Crystal & Space group & Case & Method & Mean atomic volume [Å3/atom] & measured \\
\hline
rhombohedral HfTiCN & R3m, #160 & - & PBEsol & 10.8 & - \\
Zr3Sn2C2 & R-3m & - & r2SCAN & 17.7 & - \\
tetragonal KNi$_{2}$Ga$_{4}$ & P4/mmm, #123 & - & r2SCAN & 19.3 & - \\
monoclinic Al$_{13}$O$_{20}$ & C2/m, #12 & - & r2SCAN & 9.6 & - \\
trigonal strontium nickelate (SrNiO$_{3}$) & P$\bar{3}$c1, #165 & - & r2SCAN+U & 12.0 & - \\
tetragonal Hf$_{2}$Zr$_{4}$Ru$_{5}$Pt$_{2}$ & I4/mmm, #139 & - & r2SCAN & 17.3 & - \\
tetragonal Sn$_{16}$HTe$_{16}$ & I4mm, #107 & treated as non-magnetic & r2SCAN+rVV10 & 31.1 & - \\
orthorhombic Sr$_{4}$PtO$_{6}$ & Cmce, #64 & - & r2SCAN & 15.0 & Sr4PtO6 (R-3c): volume 14.81 Å³/atom (diffraction) \\